DFT-PBE run on SrCa3Se4 (space group P3m1) finished: net magnetization = 0.00 Bohr magnetons per atom
DFT-HSE06 run on monoclinic BiNaO8W2 (space group P2/c) finished: calculated band gap E_g = 3.95 eV; vs measured: BiNaO8W2 (alloy, I41/a): band gap = 3.6 eV (10 K, optical transmission)
DFT-r2SCAN run on monoclinic Lu3O12Sc4Tl (space group Pm) finished: theoretical density = 7.60 g/cm^3, decomposition energy (negative if stable) = 41 meV/atom, atomization energy per atom = 6.70 eV/atom
DFT-r2SCAN run on Li7BiO6 (space group R3) finished: heat of formation = -1.81 eV/atom
DFT-HSE06 run on monoclinic AgCuLu2Se4 (space group P2/m) finished: calculated band gap E_g = 2.05 eV
DFT-HSE06 run on tolbachite (Cl2Cu) finished: calculated lowest direct bandgap = 2.90 eV
DFT-PBE run on rhombohedral Au3Na2Tl (space group R-3m) finished: average volume per atom = 22.9 A^3/atom
DFT-r2SCAN run on orthorhombic CuF6MgRb2 (space group Pmmm) finished: calculated band gap E_g = 0.76 eV